BaCrO4 in I41/amd, (100) surface, 11.7 Å film | r²SCAN | theoretical minimum vertical band gap: 2.779 eV [expt.: bulk BaCrO4 (Pnma): band gap = 2.63 eV (powder, UV-visible diffuse reflectance)]
rhombohedral Li₂NaRh₃S₆ in R3̄ | HSE06 | mean atomic volume: 16 Å3/atom
fluorite-type CoSi2 in Fm-3m, Sb substituting for Co, 1 in 8 | r2SCAN+rVV10 | substitution energy: 4.2 eV
Zr4Pd3PtGe4 in Pm | r²SCAN | mean atomic volume: 17 Å3/atom